tetragonal lanthanum(III) oxide in P4̄m2, tetragonal; DFT (PBEsol); crystal density 5.969 g/cm³; average nearest-neighbour interatomic distance 2.393 angstrom; length of lattice vector a 3.950 angstrom; c-axis lattice parameter 5.809 angstrom; average of the 6 shortest interatomic distances from the La site 2.421 angstrom [experiment: La2O3 (P-3m1): density = 6500 kg/m³]
monoclinic LuGa₂AlO₆ (lutetium gallium aluminum oxide) in Cm, monoclinic, biaxial ε∥ = -3%, (001) plane; PBE+D3(BJ); E_strain 17.71 meV atom⁻¹; mean in-plane stress σ∥ (positive = tensile) -7.673 GPa
orthorhombic Ga₄AsBi₃ in Amm2, orthorhombic, same cell size and shape as Ga₄AsSb₃; DFT (PBE); average nearest-neighbour interatomic distance 2.579 angstrom; average of the 4 shortest interatomic distances from the Bi site 2.690 angstrom
SiO2 in Pna21; SevenNet-0 (machine-learned potential); average volume per atom 16 A^3/atom [experiment: SiO2 (P3221): volume = 12.56 Å³/atom (298 K, diffraction)]